Computed values

Q: What does DFT-r2SCAN give for TlSbB2O6 in #9?
A: The ΔEf is -2.0 eV atom⁻¹.

Q: What does DFT-r2SCAN give for half-Heusler HfCoAs?
A: The ΔEf is -0.8 eV atom⁻¹.

Task: estimate the DFT-r2SCAN result for MoSiO5 in Cc.
Answer: ΔEf -2.4 eV atom⁻¹

Q: What does DFT-r2SCAN give for LiSmO2 in #62?
A: The ΔEf is -3.1 eV atom⁻¹.

Task: estimate the DFT-PBE result for LiAlSi2O6 in #15.
Answer: ΔEf -2.8 eV atom⁻¹
As measured, it has a formation enthalpy of -3054 kJ/mol, or -3.165 eV/atom (298.15 K, critical compilation of experimental data).

Task: estimate the DFT-HSE06 result for LuBiCl3F3 in P-6.
Answer: ΔEf -2.4 eV atom⁻¹

Task: estimate the DFT-r2SCAN result for Li3LuF6 in #146.
Answer: ΔEf -3.6 eV atom⁻¹

Task: estimate the DFT-r2SCAN result for TaB3 in P-62m.
Answer: ΔEf -0.2 eV atom⁻¹

Task: estimate the DFT-PBE result for Ca9Ag in #63.
Answer: ΔEf -0.1 eV atom⁻¹

Q: What does r²SCAN+U give for Ag3V2F14 in #166?
A: The ΔEf is -2.2 eV atom⁻¹.

Q: What does DFT-r2SCAN give for La2IrO6 in P21/c?
A: The ΔEf is -2.4 eV atom⁻¹.

Q: What does r²SCANh give for LiCu2PS4 in Pmn21?
A: The ΔEf is -0.7 eV atom⁻¹.